Simulation summary

TaWSiC3 [P3m1] / HISS / computed band gap: 0.00 eV
Fe2PdAl3 [P-3m1] / DFT-HSE06 / computed band gap: 0.00 eV
hexagonal LiO, (0001) in-plane biaxial strain of -0.8% / DD-RSH-CAM / computed band gap: 6.97 eV; vs expt.: unstrained LiO (P63/mmc): optical gap = 3.0 eV (powder, 295 K, UV/Vis diffuse reflectance)
YInSi2O7 [C2] / RS-DDH / computed band gap: 6.66 eV
BaSr2Al2MoO9 [P-3m1] / M08-HX / computed band gap: 5.57 eV
InGa2P2As [I-4m2], external pressure of 2 GPa / HSE12 / computed band gap: 2.03 eV
CdIn2SiN4 [I-42m], external pressure of 15 GPa / evGW@r²SCAN / computed band gap: 2.15 eV
Pb3Hg3S4Se2 [P3m1] / DFT-HSE06 / computed band gap: 0.82 eV
ordered Mg0.25Zn0.75S0.5Se0.25Te0.25 [Pm] / DFT-HSE06 / computed band gap: 1.80 eV
In5PAs2Sb2 [R3m] / DFT-HSE06 / computed band gap: 0.00 eV
KTaO3 [Amm2] / WC / computed band gap: 2.10 eV; vs expt.: KTaO3 (Pm-3m): band gap = 3.5 eV (n-type)
MgZrN2 [R-3m], external pressure of 10 GPa / DFT-r2SCAN / computed band gap: 1.34 eV
HfZrTa2Si2 [I4mm] / LDA (VWN) / computed band gap: 0.00 eV
NiB [Cmcm], [010] axis strained uniaxially by -3% / HISS / computed band gap: 0.00 eV; vs expt.: unstrained NiB (Cmcm): band gap = 0 eV (metallic, no gap)
gamma-CuTi-type TiAg / PBEsol+DMFT / computed band gap: 0.00 eV
SiTe [Cmc21], (010) in-plane biaxial strain of -2% / HSE06+D3(BJ) / computed band gap: 1.02 eV; vs expt.: unstrained SiTe (amorphous): optical gap = 1.24 eV (mobility edge to mobility edge transition, pump-probe reflectivity)
La2YScO6 [P-6m2] / DD-PBE0+SOC / computed band gap: 4.03 eV
ZrMo2O8 [C2/c], +2% uniaxial strain along [100], other dimensions held / GW (G0W0@r²SCAN) / computed band gap: 4.53 eV
PdIn [P63/mmc] / WC / computed band gap: 0.00 eV; vs expt.: PdIn (B2, Pm-3m): band gap = 0 eV (a metal, no gap)
Ta3In [Pm-3n], external pressure of 6 GPa / DFT-r2SCAN / computed band gap: 0.00 eV
MoPtS3Te [P3m1] / rVV10 / computed band gap: 0.00 eV
Pd2Ag2Zn [I4/mmm] / HISS / computed band gap: 0.00 eV
NbZrAg [I4mm] / DFT-HSE06 / computed band gap: 0.00 eV
Ti2IrPtGe2 [P-4m2] / rSCAN / computed band gap: 0.00 eV
KZrSbO5 [C2/c], lattice parameters set to KZrPO5 values / DFT-r2SCAN / computed band gap: 2.67 eV
BiVO4 [C2] / AK13 / computed band gap: 3.23 eV
CdGa2O4 [P-42m] / DFT-PBEsol / computed band gap: 1.44 eV; vs expt.: CdGa2O4 (Fd-3m): band gap = 3.5 eV (powder, diffuse reflectance)
Nb3Ni [Pm-3n] / TM / computed band gap: 0.00 eV
4H-ZnS [P63mc], (0001) in-plane biaxial strain of +3.6% / DFT-HSE06 / computed band gap: 3.13 eV; vs expt.: unstrained ZnS (4H, P63mc): band gap = 3.85 eV
CaLaPS [R3m] / HISS / computed band gap: 1.75 eV
CsTe [Pbam] / DD-r²SCANH / computed band gap: 2.41 eV
ordered MgS0.2Se0.8 [I4/mmm], (001) in-plane biaxial strain of +1.5% / GW (G0W0@r²SCAN) / computed band gap: 3.22 eV